r2SCAN meta-GGA predicts that Sc2PdPt3Zn3 in Cm has a reflectivity at 589 nm of 57.55 %, an optical constant n at 589 nm of 2.732, an extinction coefficient at 589 nm of 3.438, an optical constant n at 193 nm of 1.532 and an extinction coefficient at 193 nm of 2.144. r2SCAN meta-GGA gives the scandium sulfide ScS in P63/mmc a length of lattice vector a of 3.614 Å, a c of 6.372 Å, a crystallographic density Dx of 3.550 g/cm3, a mean nearest-neighbor separation of 2.625 Å and a shortest nearest-neighbor distance of 2.625 Å. When ScS (Fm-3m) is measured, the density is 3.66 g/cm³ (x-ray). r2SCAN+SOC predicts that Ga4AlN2P3(11-20) in R3m (5.4 Å film) has an E_vac − E_CBM of 4.38 eV. PET-MAD-S 1.6+D3(BJ) (machine-learned potential) predicts that LaNbO4 in I41/a has an atomic volume of 14.0 Å3/atom. Experiment gives LaNbO4 (C2/c) a volume of 13.95 Å³/atom (diffraction). DFT (PBEsol) gives platinum replacing copper in lanthanum cobalt copper carbide La2CoCuC in P4/mmm (1 in 6) an average DOS within approximately ±0.4 eV of the Fermi level of 0.599 states/eV per atom. MS-B86bl gives Cl substituting for S in Cs4SSe in R-3m (1 in 4) (remark: doubtful: the moment doesn't fit the electron count, so bands are partly filled on this k-mesh) a net spin magnetic moment per cell of 0.748 μB and a largest local magnetic moment (spin contribution) of 0.005 μB. HSEsol gives the Sr-Pt-Ga compound SrPtGa3 in Cmcm an average DOS within approximately ±0.2 eV of the Fermi level of 0.243 states/eV per atom. optB86b-vdW predicts that the (110) surface of Pd-Ni-Au compound Pd2NiAu in P4/mmm (7.9 Å film) (remark: doubtful: it includes the strain energy of another functional's geometry) has an E_surf of 1.84 J m-2. PBEsol+DMFT gives the (110) surface of Mn-Pt-Cu-Al compound MnPtCuAl in F-43m (8.5 Å film) a computed bandgap of 0.00 eV. HSE06 hybrid DFT predicts that the (11-20) surface of Ba-Pt compound BaPt3 in R-3m (4.5 Å film) has a WF of 4.33 eV. DFT (PBEsol) gives the (11-20) surface of chromium nitride CrN2 in P-6m2 (5.4 Å film) a computed bandgap of 0.00 eV. DFT (PBEsol) predicts that the (100) surface of CrRh2Co in I4/mmm (3.7 Å film) (remark: doubtful) has a net magnetic moment μ of 0.20 μB/atom. r2SCAN meta-GGA gives Mg4Zn2Cd2TeSSe6 in Cm a reciprocal of the direction-averaged inverse hole effective mass of 0.824 m_e and a Mg2ZnCdSSe3–Mg2ZnCdTeSe3 mixing energy (Cm endmembers as reference) of 2.839 meV/atom. r2SCAN meta-GGA predicts that neutral zinc on the indium site in Y-Zn-In compound Y2Zn2In in P4/mbm (30-atom cell, from the pure elements) has an E_form of 0.89 eV. DFT (PBEsol) gives the (10-10) surface of potassium scandium selenide KScSe2 in P-3m1 (13.6 Å film) a computed lowest direct bandgap of 1.542 eV. DFT (PBEsol) predicts that the (010) surface of strontium lanthanum iridium germanide SrLaIr2Ge4 in Amm2 (11.0 Å film) has an E_surf of 1.23 J m-2.